HSE06 run on LaScB2O6 (#148), substitutional Hf on the Sc site, site fraction 1/4 (remark: doubtful: the moment doesn't fit the electron count, so bands are partly filled on this k-mesh) finished: calculated widest gap near the Fermi level = 6.276 eV, calculated gap between filled and empty levels = 0.000 eV, net spin moment of the cell = 0.501 μB, largest spin moment on one atom = 0.146 μB
r2SCAN+rVV10 run on tetragonal SrMoO4 finished: calculated widest gap near the Fermi level = 4.139 eV, calculated gap between filled and empty levels = 4.139 eV
AK13 run on ordered Mg0.5Zn0.5O (#10) finished: calculated widest gap near the Fermi level = 3.147 eV, calculated gap between filled and empty levels = 3.147 eV; vs expt.: Mg0.5Zn0.5O (alloy): band gap = 4.5 eV (film, metastable solid solution)
HSE06 run on Ga3AlPAs3 (#156), neutral Ga on the P site, supercell of 32 atoms finished: calculated widest gap near the Fermi level = 0.770 eV, calculated gap between filled and empty levels = 0.000 eV
r2SCAN run on Rb2NaTlF6 (Fm-3m) finished: calculated widest gap near the Fermi level = 4.407 eV, calculated gap between filled and empty levels = 4.407 eV
HISS run on SnZnO2 (#2) finished: calculated widest gap near the Fermi level = 2.833 eV, calculated gap between filled and empty levels = 2.833 eV
HSE06 run on Cu3PSe4 (#31), substitutional Bi on the P site, site fraction 1/4 (remark: doubtful) finished: calculated widest gap near the Fermi level = 0.646 eV; vs expt.: Cu3PSe4 (Pmn21): optical gap = 1.4 eV (at room temperature, by diffuse reflectance, on a powder)
HSE06 run on Sn3Ge5SeTe7 (#1), substitutional P on the Te site (site 2 of 7), site fraction 1/14 finished: calculated widest gap near the Fermi level = 0.284 eV, calculated gap between filled and empty levels = 0.000 eV
BEEF-vdW run on rhombohedral BaBiO3 (#148) finished: calculated widest gap near the Fermi level = 0.275 eV, calculated gap between filled and empty levels = 0.275 eV
HSE06 run on Ag2FeSnSe4 (#31), substitutional Pb on the Sn site, site fraction 1/4 finished: calculated widest gap near the Fermi level = 0.862 eV, calculated gap between filled and empty levels = 0.862 eV, net spin moment of the cell = 0.000 μB, largest spin moment on one atom = 3.582 μB
HSE06 run on Zn7S5SeTe (#160) finished: calculated widest gap near the Fermi level = 1.201 eV, calculated gap between filled and empty levels = 1.201 eV
HSE06 run on Mg2Si2PAs3 (#5), substitutional Na on the Mg site, site fraction 1/8 finished: calculated widest gap near the Fermi level = 0.867 eV, calculated gap between filled and empty levels = 0.678 eV, net spin moment of the cell = 1 μB, largest spin moment on one atom = 0.252 μB